Simulation summary

LaO2ScSe in Cmcm, ε = +3.6% along [100], all other strain components zero | r²SCAN | calculated lowest direct bandgap: 2.498 eV
Na2LiCu3C6 in R32 | HSE | calculated lowest direct bandgap: 3.035 eV | 50th-percentile optical transition energy: 6.565 eV
Al2BInN4 in P3m1 | HSE | calculated lowest direct bandgap: 2.268 eV
rosiaite-type O6PbSb2, under an applied pressure of 5 GPa | HSE06@PBE | calculated lowest direct bandgap: 3.546 eV
Cd7Se5Te2 in R3m | HSE | calculated lowest direct bandgap: 0.961 eV
Al2Se4Zn in R-3m, (0001) in-plane biaxial strain of +2% | DD-r2SCANH | calculated lowest direct bandgap: 2.489 eV [measured: unstrained Al2Se4Zn (I-4): band gap 3.52 eV (13 K, optical energy gap)]
BeGeLiNaSe4 in I-4 | r²SCAN | calculated lowest direct bandgap: 2.738 eV
BrGa2I in C2/m | r2SCAN-L | calculated lowest direct bandgap: 0.613 eV
Pb5SnTe6 in C2/m | HSE | calculated lowest direct bandgap: 0.910 eV
C6H12As2O8 in P-1 | HSE06+D3 | calculated lowest direct bandgap: 3.484 eV
β-tridymite O2Si in P63/mmc | B1WC | calculated lowest direct bandgap: 7.208 eV [measured: O2Si (P42/mnm): optical gap 8.75 eV (single crystal, 290 K, optical absorption threshold)]
Mg3SSeTe in Imm2 | optB88-vdW | calculated lowest direct bandgap: 2.129 eV
tetragonal InTe in I4/mcm, +2.4% uniaxial strain along [001] | SCAN (remark: doubtful: the gap is so narrow that the bands may be crossed or inverted) | calculated lowest direct bandgap: 0.360 eV [measured: unstrained InTe (tetragonal TlSe-type, I4/mcm): band gap 0.4 eV (77 K, scanning tunnelling spectroscopy)]
GaB4N3P2 in R3m | HSE | calculated lowest direct bandgap: 1.714 eV | 50th-percentile optical transition energy: 8.548 eV
InSH in Pm | evGW@r2SCAN | calculated lowest direct bandgap: 3.447 eV
BiF3 in Cmcm | evGW0@PBEsol | calculated lowest direct bandgap: 7.245 eV | 50th-percentile optical transition energy: 10.66 eV